DFT results

Crystal & Space group & lab value & Functional & Remark & Computed E$_{gap}$ [eV] \\
\hline
AgSi2AsP2 & Cc & - & r2SCAN & - & 0.18 \\
Cs2In2O3 & Pnc2 & - & HSE06 & - & 2.44 \\
rhombohedral Mg$_{3}$H$_{4}$O & R$\bar{3}$m, no. 166 & - & HSE06 & - & 4.97 \\
orthorhombic magnesium palladium oxide MgPd$_{3}$O$_{6}$ & Cmmm, no. 65 & - & r2SCAN+rVV10 & - & 0.51 \\
orthorhombic CuAsSe$_{2}$ & Pnma, no. 62 & - & HSE06 & - & 0.92 \\
triclinic copper zinc indium sulfide CuZn$_{3}$InS$_{5}$ & P1, no. 1 & - & TASK & - & 2.02 \\
trigonal GaSiCN & P3m1, no. 156 & - & HSE06 & - & 3.93 \\
GeTeS2 & Pbcm & - & r2SCAN+rVV10 & - & 0.00 \\
trigonal arsenic telluride & P$\bar{3}$m1, no. 164 & As2Te3 (alpha, monoclinic, C2/m): band gap 0.46 eV & HSE06 & - & 0.51 \\
hexagonal titanium niobium mercury boride Ti$_{2}$NbHgB$_{4}$ & P$\bar{6}$m2, no. 187 & - & r2SCAN & - & 0.00 \\
monoclinic ordered HgAs$_{1.5}$P$_{0.5}$ & C2, no. 5 & - & HSE06 & - & 0.65 \\
orthorhombic rubidium praseodymium zinc sulfide RbPrZnS$_{3}$ & Cmcm, no. 63 & - & r2SCAN+rVV10 & 4f levels left out & 2.78 \\
orthorhombic Rb$_{4}$Sr$_{3}$Bi(CO$_{3}$)$_{4}$SF$_{3}$ & Pmm2, no. 25 & - & HSE06 & - & 1.50 \\
GaGeSe & R-3m & - & HSE06 with spin-orbit coupling & - & 0.99 \\
triclinic ordered HgAs$_{0.75}$P$_{1.25}$ & P1, no. 1 & - & HSE06 & - & 0.96 \\
Ca2SeS & R-3m & - & HSE06 & - & 3.08 \\
TiTaO4 & Pmc21 & - & PBEsol & - & 0.00 \\
Nb3TeIBr3Cl3 & P3m1 & - & DD-r2SCANH with spin-orbit coupling & - & 1.91 \\
tetragonal Tl$_{2}$GaGe$_{2}$Si$_{2}$BO$_{12}$ & I4$_{1}$, no. 80 & - & r2SCAN & - & 4.65 \\
ZrSnO4 & R-3m & - & HSE06 & - & 3.65 \\
monoclinic ordered Ba$_{0.5}$Sr$_{0.5}$WON$_{2}$ & Pc, no. 7 & - & r2SCANh & - & 1.93 \\
orthorhombic GaSCl & Pbca, no. 61 & - & HSE06 & - & 4.66 \\
rhombohedral ZnAlPSe & R3m, no. 160 & - & HSE06 & - & 2.89 \\
trigonal Hf$_{3}$Te$_{5}$S & P3m1, no. 156 & - & r2SCAN & - & 0.00 \\